{"compound": "Ta5P6", "space_group": "#193", "system": "+1% [11-20] uniaxial strain", "method": "PBE", "near-Fermi-level density of states (DOS, window half-width ≈ 0.4 eV) [states/eV per atom]": 0.419, "E(ε) − E(0) [meV/atom]": 0.905, "stress along the uniaxial loading direction (positive for tension) [GPa]": 1.845}
{"compound": "CdZnSeTe", "space_group": "#160", "method": "PBEsol", "formation energy [eV per atom]": -0.5}
{"compound": "BiTeCl", "space_group": "#186", "system": "-0.75% [0001] uniaxial strain", "method": "r2SCAN+SOC", "conduction-band effective mass [m_0]": 0.41, "observed": "BiTeCl (P63mc): electron mass = 0.2 m_e (doped, in the basal plane, Shubnikov-de Haas oscillations)"}
{"compound": "Ba2TiPbO6", "space_group": "#38", "system": "+1.5% (001) biaxial strain", "method": "TPSS", "harmonic average of the effective mass of holes over crystal directions [m_0]": 1.262}
{"compound": "Sn2Ge5Si5", "space_group": "#6", "method": "MACE-MPA-0 (machine-learned potential)", "remark": "without LO-TO splitting", "top zone-centre optical mode [1/cm]": 379}
{"compound": "Ba2SrZr3O9", "space_group": "#25", "method": "PBE", "formation energy [eV per atom]": -3.3}
{"compound": "Li2O", "space_group": "Fm-3m", "system": "-1% biaxial strain in the (111) plane", "method": "rigid-ion Morse (force field)", "atomic volume [Å³ per atom]": 8, "observed": "unstrained Li2O (Fm-3m): volume = 8.22 Å³/atom (diffraction)"}
{"compound": "In4Al2P3Sb3", "space_group": "#8", "system": "+3% (001) biaxial strain", "method": "PBEsol", "unit-cell parameter a [Å]": 19.21, "lattice parameter b [Å]": 4.438, "cell parameter along the c axis [Å]": 8.399, "mass density [g/cm^3]": 4.639, "mean nearest-neighbour distance [Å]": 2.590, "minimum first-shell coordination distance d_min of In [Å]": 2.572}
{"compound": "CoFe", "space_group": "#221", "method": "LAK", "near-Fermi-level density of states (DOS, window half-width ≈ 0.2 eV) [states/eV per atom]": 0.270, "spin polarization around the Fermi energy [%]": -2.55, "highest spin magnetic moment among all atomic sites [Bohr magnetons]": 3.143, "observed": "ordered moment = 2.9 μB (for Fe)"}
{"compound": "MnS", "space_group": "#36", "method": "PBEsol", "highest spin magnetic moment among all atomic sites [Bohr magnetons]": 3.911, "observed": "MnS (Fm-3m): ordered moment = 4.54 μB (powder, for Mn, 4.2 K, neutron diffraction)"}
{"compound": "karrooite (MgTi2O5)", "space_group": "Cmcm", "system": "+2% biaxial strain in the (100) plane, other dimensions held", "method": "SCAN", "remark": "doubtful", "conduction-band effective mass [m_0]": 2.01}
{"compound": "In7GaTe4Se4", "space_group": "Pm", "system": "+2% uniaxial strain along [100], other dimensions held", "method": "MACE-MPA-0+D3(BJ) (machine-learned potential)", "E(ε) − E(0) [meV/atom]": 2.126, "stress along the uniaxial loading direction (positive for tension) [GPa]": 1.049}
{"compound": "CsCl-type AgLi", "space_group": "Pm-3m", "method": "PBE", "atomic volume [Å³ per atom]": 16, "observed": "volume = 15.90 Å³/atom (diffraction)"}
{"compound": "GaAlP2", "space_group": "#115", "system": "-0.8% (100) biaxial strain", "method": "r2SCAN+D3(BJ)", "harmonic average of the effective mass of holes over crystal directions [m_0]": 0.297}
{"compound": "α-AlAsO4", "method": "PBEsol", "formation energy [eV per atom]": -2.0, "observed": "formation enthalpy = -1431.1 kJ/mol (298.15 K)"}
{"compound": "Co2HfGa2", "space_group": "#139", "method": "MACE-MPA-0 (machine-learned potential)", "atomic volume [Å³ per atom]": 15}